{"compound": "Al2 Ga1 P1 Sb2", "space_group": "Cm", "method": "PBEsol", "volume [Å³/atom]": 25.8}
{"compound": "ZnTe", "space_group": "F-43m", "method": "revPBE", "volume [Å³/atom]": 30.4, "experiment": "volume = 28.22 Å³/atom (diffraction)"}
{"compound": "CdHgTe2", "space_group": "P3m1", "method": "PBE", "volume [Å³/atom]": 36.6}
{"compound": "T2-MgAl2C2", "space_group": "P-3m1", "method": "PET-OMat-S+D3(BJ) (machine-learned potential)", "volume [Å³/atom]": 11.2, "experiment": "volume = 11.49 Å³/atom (298 K, diffraction)"}
{"compound": "K4ZnAs2", "space_group": "R-3m", "system": "+1% biaxial strain in the (0001) plane", "method": "PBEsol", "volume [Å³/atom]": 36.2, "experiment": "unstrained K4ZnAs2 (R-3m): volume = 36.67 Å³/atom (293 K, diffraction)"}
{"compound": "α-Mg", "system": "pressure: 4 GPa", "method": "PET-OMAD-S (machine-learned potential)", "volume [Å³/atom]": 20.4, "experiment": "Mg (P63/mmc) at ambient pressure: volume = 23.79 Å³/atom (diffraction)"}
{"compound": "cubic BAs", "space_group": "F4̄3m", "method": "PET-OMat-S (machine-learned potential)", "volume [Å³/atom]": 14.0, "experiment": "volume = 13.63 Å³/atom (diffraction)"}
{"compound": "shandite-type Ni₃Sn₂S₂", "method": "PBE", "volume [Å³/atom]": 16.8, "experiment": "volume = 16.19 Å³/atom (diffraction)"}
{"compound": "Ge1 Ir1 Ru1 Ti1", "space_group": "P4mm", "method": "AM05", "volume [Å³/atom]": 14.1}
{"compound": "PbFBr", "space_group": "P4/nmm", "method": "PET-OMAD-S (machine-learned potential)", "volume [Å³/atom]": 21.7, "experiment": "volume = 22.10 Å³/atom (diffraction)"}
{"compound": "antifluorite Na₂Se", "method": "PET-MAD-S 1.6 (machine-learned potential)", "volume [Å³/atom]": 25.9, "experiment": "volume = 26.31 Å³/atom (diffraction)"}
{"compound": "LaAl2As2", "space_group": "P-3m1", "method": "PET-OMat-S (machine-learned potential)", "volume [Å³/atom]": 22.9}
{"compound": "HfTaC2", "space_group": "P4/nmm", "method": "PET-OMAD-S (machine-learned potential)", "volume [Å³/atom]": 11.5}
{"compound": "B3 AlP", "system": "uniaxial strain ∥ [111]: +2%", "method": "PBEsol", "volume [Å³/atom]": 20.8}
{"compound": "β-Li₃N", "system": "uniaxial strain ∥ [11̄00]: +3%", "method": "WC", "volume [Å³/atom]": 8.9, "experiment": "unstrained Li3N (P6/mmm): volume = 11.36 Å³/atom (diffraction)"}
{"compound": "C15 CaPt₂", "space_group": "Fd3̄m", "method": "r²SCAN", "volume [Å³/atom]": 18.7}